Calculated properties

## Ca$_{2}$FeGaO$_{5}$F (Cc)
r²SCAN+U results
average volume per atom: 11.0 Å³ per atom

## ScTiWReC$_{4}$ (P3m1)
r2SCAN meta-GGA results
average volume per atom: 10.4 Å³ per atom

## Mg$_{2}$ZnP$_{2}$ (P2/m)
r²SCAN+rVV10 results
average volume per atom: 18.2 Å³ per atom

## RbBiF$_{6}$ (Fm$\bar{3}$m)
HSE06 hybrid DFT results
average volume per atom: 27.9 Å³ per atom
experimental value: RbBiF6 (R-3): volume 16.93 Å³/atom (diffraction)

## MnGa$_{2}$ (P4/mmm)
DFT (PBE) results
average volume per atom: 15.2 Å³ per atom

## WC (P6$_{3}$/mmc), spin polarization neglected
r2SCAN meta-GGA results
average volume per atom: 10.2 Å³ per atom
experimental value: WC (P-6m2): volume 10.38 Å³/atom (300 K, diffraction)

## Mn$_{2}$FeOF$_{5}$ (Pca2$_{1}$)
r²SCAN+U results
average volume per atom: 12.1 Å³ per atom

## KBiO$_{2}$ (C2/c)
r2SCAN meta-GGA results
average volume per atom: 19.1 Å³ per atom
experimental value: volume 18.92 Å³/atom (diffraction)

## CaZnGe (P$\bar{6}$m2)
r2SCAN meta-GGA results
average volume per atom: 21.8 Å³ per atom

## Li3N (R3m)
r2SCAN meta-GGA results
average volume per atom: 8.5 Å³ per atom
experimental value: Li3N (P6/mmm): volume 11.36 Å³/atom (diffraction)

## MnCrO$_{4}$ (Imma)
r²SCAN+U results
average volume per atom: 11.2 Å³ per atom
experimental value: MnCrO4 (Cmcm): volume 12.84 Å³/atom (298 K, diffraction)

## HgF$_{2}$ (Fm$\bar{3}$m)
HSE06 hybrid DFT results
average volume per atom: 14.4 Å³ per atom
experimental value: volume 14.17 Å³/atom (diffraction)